Calculated properties

monoclinic NiWO4 in P2/c was studied in DFT (PBE), where its largest site-resolved magnetic moment equals 1.50 μB, its net magnetization equals 0.00 T and its energy gain of the FM state over the most stable alternative spin configuration equals -30 meV per magnetic atom. In the lab, it shows an ordered moment of 2.25 μB (single crystal, for Ni, single-crystal neutron diffraction). Within r2SCAN meta-GGA, hexagonal TmAuIn in P-62m is found to have a V/N of 22 Å³/atom.